With PET-OMAD-S+D3(BJ) (machine-learned potential), we obtain for ordered InP0.2As0.8 (I-4m2, #119) a ΔH_f of -0.13 eV/atom. With DFT-PBEsol, we obtain for NaCdP (P6_3/mmc, #194) an incompressibility of 36 GPa. With r2SCAN-L, we obtain for MnPdNi2 (P4/mmm, #123) a net magnetization of 1.32 μB/atom. Experimentally, unstrained CaGe2O5 (P1) has a volume of 11.28 Å³/atom (diffraction). Calculations on titanite-type CaGe2O5 (C2/c, #15) (-1% uniaxial strain along [010]) with rigid-ion Morse (force field) yield a mean atomic volume of 11.8 Å3/atom. With DFT-HSE06, we obtain for Pb2Zn2SeSTe2 (Pm, #6) (remark: without LO-TO splitting) a highest phonon wavenumber at q = 0 (without LO–TO splitting) of 279 cm⁻¹. Experiment gives BaNi2P2 (I4/mmm) at ambient pressure a = 3.947, c = 11.82 Å. Calculations on BaNi2P2 (I4/mmm, #139) (at 1.5 GPa) with DFT-r2SCAN yield an a of 3.889 angstrom, a lattice parameter c of 11.92 angstrom, a D_calc of 5.832 g/cc, a mean NN distance of 2.448 angstrom, a shortest Ba–neighbor distance in the first coordination shell of 3.343 angstrom and a largest Ba–ligand distance in the first coordination shell of 4.062 angstrom. Calculations on AgInGa4S4Se4 (P-42m, #111) (+1.5% shear strain between [110] and [001]) with DFT-HSE06 yield a calculated direct band gap of 1.673 eV, an E_strain of 0.327 meV per atom and a shear stress of 0.283 GPa. With DFT-r2SCAN, we obtain for Ag2LuBiTe4 (P2/m, #10) a mean atomic volume of 29.1 Å3/atom. With DFT-HSE06, we obtain for ZrTiSi (P-62m, #189) a DOS within ~0.2 eV of E_F of 0.403 states/eV per atom. Calculations on VAu (P4/nmm, #129) (at 8 GPa) with rSCAN yield a net magnetization of 0.46 μB/atom. Calculations on Rh3P3I5Cl (P31m, #157) with r2SCAN+rVV10 (remark: doubtful: it includes the strain energy of another functional's geometry) yield a ΔH_f of -0.58 eV/atom. Calculations on MgZnHg2SeTe3 (Pmm2, #25) with M05-2X yield a calculated direct band gap of 3.372 eV.